Simulation summary

With r2SCAN, we obtain for a 2D slab of MoSeTe (R3m) (1L) (remark: doubtful: it includes the strain energy of another functional's geometry) a formation enthalpy of -0.47 eV per atom.
With PET-OMAD-S (machine-learned potential), we obtain for AlSc<sub>2</sub> (P6<sub>3</sub>/mmc) a formation enthalpy of -0.35 eV per atom.
With LDA, we obtain for rhombohedral dibismuth triselenide a formation enthalpy of -0.42 eV per atom. Experiment gives Bi2Se3 (R-3m) a formation enthalpy of -33.5 kcal/mol, or -0.291 eV/atom (298 K, high-temperature calorimetry).
Calculations on Sc3CuRu2 (P-3m1) with PBEsol (remark: doubtful: it includes the strain energy of another functional's geometry) yield a formation enthalpy of -0.47 eV per atom.
Calculations on β-iron tetraphosphide with LDA (remark: doubtful: it includes the strain energy of another functional's geometry) yield a formation enthalpy of -0.49 eV per atom.
With PBE+D3(BJ), we obtain for Ga<sub>4</sub>N<sub>3</sub>Cl<sub>3</sub> (Cm) a formation enthalpy of -0.60 eV per atom.
Calculations on CaLi<sub>4</sub>N<sub>2</sub> (I4<sub>1</sub>/amd) with PBE+D3 (remark: doubtful: it includes the strain energy of another functional's geometry) yield a formation enthalpy of -0.63 eV per atom.
With PBE+D2, we obtain for spinel trisilicon tetranitride (remark: doubtful: it includes the strain energy of another functional's geometry) a formation enthalpy of -1.10 eV per atom. When it is measured, the formation enthalpy is -776 kJ/mol, or -1.149 eV/atom (powder, oxide melt drop solution calorimetry).
Calculations on ordered Sn<sub>0.5</sub>Ge<sub>0.5</sub>S<sub>0.5</sub>Se<sub>0.5</sub> (R3m) with LDA (remark: doubtful: it includes the strain energy of another functional's geometry) yield a formation enthalpy of -0.39 eV per atom.
With LDA, we obtain for Sb<sub>2</sub>SeSI<sub>2</sub> (Pmc2<sub>1</sub>) (remark: doubtful: it includes the strain energy of another functional's geometry) a formation enthalpy of -0.67 eV per atom.
With PBE, we obtain for LiSbSeS (Cc) (remark: doubtful: it includes the strain energy of another functional's geometry) a formation enthalpy of -0.65 eV per atom.
Calculations on ordered Sn<sub>0.5</sub>Ge<sub>0.5</sub>AlO<sub>3</sub> (R3) with SevenNet-0 (machine-learned potential) yield a formation enthalpy of -2.07 eV per atom.